First-principles data

Within DFT-PBEsol, MgZn<sub>2</sub>O<sub>3</sub> (space group Cm) is found to have a formation energy from the elements of -1.9 eV atom⁻¹.

Within rVV10, Mo<sub>4</sub>SSe<sub>7</sub> (space group Pm) is found to have a hole effective mass (harmonic mean over directions) of 0.906 m0.

NiO (space group Fm-3m) was studied in AM05 (remark: not the ground state), where its density of states within about 0.2 eV of the Fermi energy equals 0.983 states/eV per atom, its Fermi velocity averaged over the Fermi surface equals 4.036 10⁵ m/s, its spin polarization near E<sub>F</sub> equals -3.26 % and its highest spin moment of any atom equals 0.156 μB. As measured, it has an ordered moment of 2 μB (for Ni, bulk).

Y<sub>3</sub>Sc<sub>2</sub>GaN<sub>6</sub> (space group P2/m) was studied in PET-OMat-S (machine-learned potential), where its formation energy from the elements equals -1.4 eV atom⁻¹.

SrCaO<sub>2</sub> (space group P-6m2) was studied in DFT-PBEsol, where its ε<sub>s</sub> equals 14.

Within DFT-PBEsol, ScAl<sub>5</sub>N<sub>6</sub> (space group C2/m) (+1% [010] uniaxial strain) is found to have a wavenumber of the lowest-lying optical phonon at the Brillouin zone centre (negative if imaginary) of 246.3 cm-1, a one-third of the trace of the high-frequency dielectric tensor of 6.106 and a directionally averaged long-wavelength refractive index of 2.471.

Within hybrid DFT (HSE06), CuPt-ordered InGaAs2 (space group R3m) (+1% biaxial strain in the (0001) plane, other dimensions held) is found to have a calculated band gap E<sub>g</sub> of 0.2 eV. As measured, Ga0.5In0.5As (alloy, F-43m) has a band gap of 0.72 eV (polycrystal, 300 K, direct, n = 5e16 to 2.5e18 cm-3, photoconductivity).

Tl2As2SnS6 (space group P-3) (+1.5% uniaxial strain along [0001]) was studied in DFT (r2SCAN), where its calculated band gap E<sub>g</sub> equals 1.3 eV. Experiment gives unstrained Tl2As2SnS6 (P-3) a band gap of 1.68 eV (powder, diffuse reflectance).